Computed values

When CoPdNi (P3m1) is calculated with MACE-MPA-0 (machine-learned potential), the polycrystalline shear modulus in the Voigt-Reuss-Hill approximation is 87.51 GPa, the Young's modulus (Voigt–Reuss–Hill average) is 227.3 GPa, the c11 is 319.7 GPa, the c12 is 139.2 GPa, the c13 is 105.8 GPa and the c33 is 351.6 GPa.

When TiO2(B) (+1.5% uniaxial strain along [010], other dimensions held) is calculated with GFN1-xTB (tight binding), the strain-induced change in total energy is 1.683 meV atom⁻¹ and the uniaxial normal stress (compression negative) is 3.331 GPa.

We ran LDA on Zr3HfO8 (P4/mmm) (at 1.5 GPa) and found that its V/N is 10.5 A^3/atom.

When Ti2Ni2AlSb (R3m) (+0.8% biaxial strain in the (0001) plane) is calculated with PBEsol, the direction-averaged hole mass m_h (harmonic mean) is 0.875 m0, the strain-induced change in total energy is 1.513 meV atom⁻¹ and the average of the two in-plane principal stresses (tension taken as positive) is 2.104 GPa.

When BN (F-43m) is calculated with HSE06, the theoretical band gap E_g is 5.91 eV. Measurements on it find a band gap of 6.1 eV (zinc blende, indirect).

When W4GaS8 (F-43m) is calculated with GFN1-xTB (tight binding), the V/N is 17.9 A^3/atom.

We ran PBEsol on InGaO3 (Cm) (-0.8% uniaxial strain along [001]) and found that its direction-averaged hole mass m_h (harmonic mean) is 1.866 m0, its strain-induced change in total energy is 0.323 meV atom⁻¹ and its uniaxial normal stress (compression negative) is -1.080 GPa.

We ran PBEsol on Ga2Al2P3As (Pm) (remark: doubtful) and found that its orientationally averaged electronic relative permittivity ε_r,∞ is 9.986 and its zero-frequency electronic refractive index (directional average) is 3.160.

When 3C-SiC (+2% biaxial strain in the (111) plane) is calculated with Tersoff (force field), the V/N is 10.7 A^3/atom. As measured, unstrained SiC (F-43m) has a volume of 10.35 Å³/atom (diffraction).

We ran GLLB-SC on SiGe3O8 (Immm) (-3% biaxial strain in the (001) plane) and found that its m_e* is 0.35 m0.

When Cd4As2S (P3m1) (-3% biaxial strain in the (0001) plane, other dimensions held) is calculated with PBEsol, the mean nearest-neighbour distance is 2.483 angstrom, the shortest center-to-vertex distance in the As coordination polyhedron is 2.445 angstrom and the maximum first-shell As–neighbour separation r_max is 2.849 angstrom.

We ran GW (G0W0 from LDA) on rock-salt AgCl (+0.5% biaxial strain in the (001) plane) and found that its theoretical band gap E_g is 2.31 eV. As measured, unstrained AgCl (rock-salt, Fm-3m) has a band gap of 3.2 eV (300 K, indirect).

We ran SevenNet-0 (machine-learned potential) on Fe2Co3Ni3 (P-4m2) (remark: without LO-TO splitting) and found that its highest optical phonon frequency at Γ is 249 1/cm.

When GeO2 (C2/c) is calculated with SevenNet-0 (machine-learned potential), the V/N is 16.7 A^3/atom. In experiments on GeO2 (P42/mnm), the volume is 9.26 Å³/atom (diffraction).

We ran HSE06@PBE on GaAlO3 (R3c) and found that its theoretical band gap E_g is 5.68 eV. In experiments on GaAlO3 (alloy, R-3c), the band gap is 6.45 eV (film, XPS energy-loss onset).

We ran PBE on Hf2TiVS8 (Pm) and found that its V/N is 22.4 A^3/atom.

When α-GaPO4 (P3121) (+1.5% biaxial strain in the (0001) plane) is calculated with HSE06@PBE, the theoretical band gap E_g is 6.24 eV. Experimentally, unstrained GaPO4 (P3121) has a band gap of 7.1 eV.

When TaHf3Se2Te6 (P3m1) is calculated with rev-vdW-DF2, the theoretical density is 8.091 g/cc, the mean nearest-neighbour distance is 2.806 angstrom, the a-axis lattice constant is 3.773 angstrom, the c lattice constant is 27.31 angstrom and the mean distance between the tantalum site and the 6 closest atoms is 2.753 angstrom.

We ran RPBE on B3 TiC and found that its V/N is 13.5 A^3/atom. Measurements on TiC (Fm-3m) find a volume of 10.13 Å³/atom (diffraction).

When rock-salt SnS (Fm-3m) is calculated with rSCAN, the V/N is 24.4 A^3/atom. When it is measured, the volume is 24.39 Å³/atom (diffraction).

We ran PBEsol on InSbPAs (Pmm2) and found that its V/N is 22.4 A^3/atom.

When Mo2S3Se (P3m1) is calculated with LDA, the theoretical direct band gap is 1.267 eV.

When PtCoNi2B2 (Fmm2) is calculated with PBE, the electronic density of states near the Fermi level (within about 0.2 eV) is 0.633 states/eV per atom, the spin polarisation of the electronic states near the Fermi level is -9.86 % and the maximum atom-resolved spin moment is 0.948 Bohr magnetons.

We ran WC on B2 NiMn (+3% shear strain between [001] and [110]) and found that its magnetic moment per atom is 2.17 μB/atom.